r²SCAN+rVV10 with independent particles and r²SCAN+rVV10's gap run on Na2AuSb (Cmcm) finished: ion-clamped dielectric constant within the independent-particle approximation (IPA) = 15.32, variation of the optical absorption onset with polarisation = 0.61 eV
r²SCAN+rVV10 run on Tl3OBr (Pmma) finished: formation energy = -0.77 eV atom⁻¹
r2SCAN run on MgIn2Se4 (R-3m) finished: calculated band gap Eg = 0.87 eV
HSE06 run on rocksalt-derived Mg2NbN3 (C2/m) finished: calculated band gap Eg = 1.78 eV
PBEsol run on Zn3Ga (Pm-3m) finished: density ρ = 7.40 g/cm³, Fermi-level density of states = 0.29 per eV per atom
r2SCAN run on KZn2ScTe4 (C2/m) finished: mean atomic volume = 32.2 A^3/atom
r²SCAN+rVV10 with independent particles and HSE06's gap, at long wavelengths run on AsTeI (P-3m1) finished: long-wavelength birefringence in the independent-particle approximation = 0.471, static refractive index in the independent-particle approximation = 3.97
r2SCAN run on LiZn2BO4 (Pmn2_1) finished: Fröhlich coupling constant for electrons = 1.48, electron Fröhlich polaron binding energy E_pol = 123.8 meV, Fröhlich polaron coupling constant αh of valence-band holes = 3.51, large-polaron binding energy Ep (holes) = 302.0 meV, electronic dielectric constant used for the polaron calculation = 3.35, total (electronic + ionic) dielectric constant used for polaron modeling = 8.1
HSE06 run on Cs2GeOSe2 (C2/m) finished: calculated minimum vertical gap between the valence and conduction bands = 3.38 eV
r²SCAN+rVV10, averaged at 300 K run on HfZr2Cl6 (Cm) finished: average hole effective mass = 0.67 m_e
r2SCAN run on LiAlF4 (Cmc2_1) finished: formation energy = -3.59 eV atom⁻¹
r²SCAN+D4 run on ordered BiOI0.5Cl0.5 (P4mm) finished: minimum VB1–VB2 splitting over states near the VBM = 0.55 eV, hole effective mass in the lightest direction = 0.51 m_e, VB1–VB2 splitting at the VBM = 0.80 eV, average in-plane hole effective mass = 0.51 m_e
PBEsol run on HfCo2Si2 (I4/mmm) finished: electron-phonon resistivity at 300 K along the direction of highest conductivity = 7.73 μΩ-cm, ρ_max/ρ_min over crystal directions = 2.43, 300 K nanowire resistivity for a square cross section 8 nm on a side = 15.7 μΩ-cm
r²SCAN with independent particles and HSE06's gap, where absorption reaches 1 per μm run on rhombohedral NaAsF6, gap: HSE06, wavelength: 589, thickness: 500 (remark: by direct transitions alone, 0.48 eV above the indirect gap) finished: photon energy at α = 1 × 10⁴ cm⁻¹ = 8.76 eV
rev-vdW-DF2 run on CaNH (P4/nmm) finished: mean atomic volume = 12.5 A^3/atom
PBE run on ordered YHg0.5Zn1.5 (P6/mmm) finished: mean atomic volume = 21.4 A^3/atom
PBEsol run on LiTi3P4 (R-3m) finished: ω_log = 24.5 meV, London penetration depth λL in the clean limit = 91 nm, clean-limit coherence length = 137 nm, relative width of the superconducting gap distribution on the Fermi surface = 73 %, electron–phonon coupling constant times mean square phonon energy = 437 meV²
HSE06 with spin-orbit coupling run on PbZn2PI3 (Amm2) finished: fraction of the CBM spin texture along a single axis (HSE06) = 81 %, HSE06 spin splitting at the conduction band minimum = 51 meV, HSE06+SOC band gap = 1.33 eV, spin splitting at the top of the valence band with the HSE06 hybrid functional = 21 meV, HSE06 conduction-band-edge Rashba constant = 0.73 eV Å, HSE06 overall share of conduction-band-edge spins along a single axis = 78 %
PBEsol, for the best-conducting or the mean polarisation run on BaNi2P2 (I4/mmm), wavelength: 633, thickness: 10 (remark: above a zero of ε1 at 1.86 eV that is too damped to count) finished: energy of the first plasmon for the polarisation of highest conductivity or averaged over polarisations = 12.33 eV
r2SCAN run on Th2(CN2)N2 (Cmce) finished: high-frequency relative permittivity = 6.00, frequency of the lowest-lying optic mode at the zone centre = 90 cm⁻¹, highest Γ-point phonon frequency including LO–TO splitting = 2042 cm⁻¹, average frequency ω_avg of the polar lattice vibrations = 168 cm⁻¹
r2SCAN run on Sr3UO6 (R3) finished: mean atomic volume = 16.6 A^3/atom; vs experimental value: Sr3UO6 (P21/c): volume = 16.09 Å³/atom (diffraction)
self-consistent phonons (a learned potential corrected by r²SCAN, on DFT's structure as the potential relaxed it when warm) run on Sc2Se3 (Fddd), temperature: 300 finished: lowest static phonon frequency in the supercell at 300 K (SCPH, r2SCAN-corrected potential) = 36 cm⁻¹, SCPH static frequency of the lowest cell-doubling phonon at 300 K with an r2SCAN-corrected MLIP = 36 cm⁻¹, lowest static optical phonon frequency at Γ (SCPH, r²SCAN-corrected potential, 300 K) = 60 cm⁻¹, σ^A (300 K, SCPH, r²SCAN-corrected ML potential) = 0.22, volume at 300 K from SCPH with an r2SCAN-corrected machine-learned potential = 24.53 A^3/atom, vibrational free energy at 300 K from SCPH with an r2SCAN-corrected potential = -22.6 meV/atom
a calculation of masses (PBEsol's bands fitted to HSE06's, without spin-orbit coupling) run on NaYO2 (P6_3/mmc), carriers: electrons finished: smallest HSE06 direct gap between the first and second conduction bands near the band edge = 1.33 eV
r²SCAN+rVV10 run on Si2O3F2 (P2_13) finished: magnetic moment = 0.00 μB per atom